| Formula | Symmetry | Case | Functional | Mean atomic volume [Å³/atom] | measured |
|---|---|---|---|---|---|
| cubic CsCdCl3 | - | under biaxial strain of -1.5% in the (001) plane | BLYP | 32 | unstrained CsCdCl3 (Pm-3m): volume = 28.12 Å³/atom (diffraction) |
| Ba1 S2 Sn1 | P2_1/c | - | SevenNet-0 (machine-learned potential) | 31 | volume = 28.57 Å³/atom (diffraction) |
| Ca1 O6 Pb1 Zr2 | Pmm2 | - | DFT (r2SCAN) | 14 | - |
| Ir1 Pt1 | R-3m | - | DFT (PBEsol) | 15 | - |
| Ge1 S4 Sb2 | R3m | external pressure of 3 GPa | rVV10 | 23 | - |
| Mg1 O6 Sn5 | P4mm | under biaxial strain of +0.75% in the (001) plane | PBE+D3(BJ) | 17 | - |
| Mg1 O3 Si1 | R32 | ε_[1-100] = +2.4%, uniaxial | rigid-ion Morse (force field) | 9 | unstrained Mg1 O3 Si1 (Pbca): volume = 10.42 Å³/atom (diffraction) |
| C1 Si1 | C2 | - | PET-OMat-S (machine-learned potential) | 11 | C1 Si1 (R3m): volume = 10.33 Å³/atom (diffraction) |
| Hf1 Sn1 Te4 | P-3m1 | - | DFT-LDA | 29 | - |
| bcc Ti | - | - | DFT (PBE) | 17 | volume = 17.68 Å³/atom (298 K, diffraction) |
| SnGe6SeTe6 | Cm | +3% uniaxial strain along [100] | PET-OMat-S (machine-learned potential) | 29 | - |
| Mo1 O3 Pb1 | Pm-3m | external pressure of 20 GPa | PBE+SOC | 12 | - |
| In1 Na3 O2 | Pmmm | - | DFT (r2SCAN) | 17 | - |
| cubic RbPbBr3 | - | external pressure of 2 GPa | SCAN | 38 | - |
| B2NP | Cm | - | r²SCAN+rVV10 | 10 | - |
| fluorite-type NiSi2 | - | - | LAK | 13 | volume = 13.17 Å³/atom (diffraction) |
| HgZn | P-6m2 | - | r²SCAN+D3(BJ) | 19 | - |
| Be1 S2 Zn1 | R-3m | - | SevenNet-0 (machine-learned potential) | 14 | - |
| La2 Na2 O10 Ti3 | I4/mmm | under biaxial strain of +3% in the (001) plane | DFT (PBEsol) | 13 | unstrained La2 Na2 O10 Ti3 (I4/mmm): volume = 12.36 Å³/atom (diffraction) |
| Mg1 O2 Zn1 | Pmn2_1 | - | MACE-MPA-0 (machine-learned potential) | 12 | - |
| Bi3 Fe2 Ni1 O9 | C2/m | - | PBE+U | 13 | - |
| C15 CaPd2 | Fd-3m | external pressure of 6 GPa | SevenNet-l3i5 (machine-learned potential) | 18 | - |
| Hf3 N2 Zr1 | Amm2 | under biaxial strain of -2% in the (001) plane | PET-OMAD-S (machine-learned potential) | 15 | - |
| Nb2 W3 | I4/mmm | - | PET-MAD-S 1.6 (machine-learned potential) | 17 | - |
| SnGe | Imm2 | -2% uniaxial strain along [010] | GFN1-xTB (tight binding) | 28 | - |
| Ni1 Si1 | Fm-3m | - | DFT (PBEsol) | 13 | Ni1 Si1 (Pnma): volume = 12.15 Å³/atom (diffraction) |
| Cu2InGaO4 | P-6m2 | +1.5% uniaxial strain along [0001] | r²SCAN+D4 | 12 | - |
| ilmenite-type MgSnO3 | - | - | PET-MAD-S 1.6+D3(BJ) (machine-learned potential) | 11 | - |
| As1 I3 | R-3 | ε_[1-100] = -1.6%, uniaxial | rev-vdW-DF2 | 36 | unstrained As1 I3 (R-3): volume = 40.19 Å³/atom (diffraction) |
| Gd2 Ge2 Mg1 | P4/mbm | under biaxial strain of +0.5% in the (100) plane | DFT (PBEsol) | 22 | unstrained Gd2 Ge2 Mg1 (P4/mbm): volume = 22.77 Å³/atom (diffraction) |
| Co1 Si2 | I4/mmm | - | GFN1-xTB (tight binding) | 13 | Co1 Si2 (Fm-3m): volume = 12.87 Å³/atom (diffraction) |
| Mo1 S3 Ta1 Te1 | P3m1 | - | DFT-LDA | 19 | - |